DFT results

Q: What does PET-OMat-S (machine-learned potential) give for yavapaiite-type MoBaP2O8 (+2% biaxial strain in (001), no Poisson relaxation)?
A: The E_strain is 6.036 meV per atom and the average in-plane normal stress (+ tensile, − compressive) is 3.144 GPa.

Task: estimate the rev-vdW-DF2 result for PtVSSe3 in P3m1, trigonal.
Answer: density of states within about 0.2 eV of the Fermi energy 0.480 states/eV per atom, spin polarization near the Fermi level 75.90 % and maximum spin magnetic moment on a single atom 1.354 μB

Q: What does DFT-PBEsol give for Zn2SSe in R-3m, rhombohedral?
A: The density of states within about 0.2 eV of the Fermi energy is 0.208 states/eV per atom.

Task: estimate the DFT-r2SCAN result for Pb2FeTaO6 in Fm-3m.
Answer: magnetic moment 0.50 μ_B/atom

Q: What does DFT (LDA) give for rocksalt InAs in Fm-3m, cubic ((111) plane strained biaxially by +0.8%) (remark: without LO-TO splitting)?
A: The highest-frequency Γ mode without LO–TO splitting is 125 cm⁻¹.
Measurements on unstrained InAs (zincblende, F-43m) find a highest zone-centre phonon of 217.4 cm⁻¹ (300 K, polarized micro-Raman).

Q: What does DFT-PBEsol give for MgO in F-43m, cubic?
A: The density is 2.802 g cm⁻³, the average distance from each atom to its closest neighbor is 1.980 Å, the unit-cell parameter a is 4.572 Å and the avg. NN distance at the Mg site (4 neighbors) is 1.980 Å.
When MgO (periclase, Fm-3m) is measured, the density is 3.6 g/cm³ (specific gravity).

Q: What does MACE-MPA-0 (machine-learned potential) give for NiPt3GeSi3 in Pm, monoclinic (+0.75% shear, axes [001] and [010])?
A: The E_strain is 0.164 meV per atom and the shear stress τ is 0.467 GPa.

Q: What does GLLB-SC give for PtHfS4 in P2/m, monoclinic?
A: The orientationally averaged effective hole mass (harmonic average) is 0.570 m₀.

Task: estimate the DFT-PBEsol result for Ta2O5 in Cmmm, orthorhombic (initial space group Cmmm).
Answer: theoretical lowest direct band-gap energy E_dir 2.732 eV
In experiments on Ta2O5 (Amm2), the band gap is 4.0 eV (powder, diffuse reflectance).

Task: estimate the DFT-PBE result for V2HF in P-4m2, tetragonal.
Answer: density 4.846 g cm⁻³, average distance from each atom to its closest neighbor 1.824 Å, unit-cell parameter a 2.838 Å, c lattice constant 5.187 Å and avg. NN distance at the V site (2 neighbors) 1.708 Å

Q: What does PW91 give for TaSbO5 in Pm, monoclinic?
A: The orientationally averaged effective hole mass (harmonic average) is 2.041 m₀.

Task: estimate the DFT-PBE result for Sr2RuNbO6 in P4/mmm (remark: doubtful).
Answer: density of states within about 0.2 eV of the Fermi energy 0.264 states/eV per atom, spin polarization near the Fermi level -34.93 % and maximum spin magnetic moment on a single atom 0.838 μB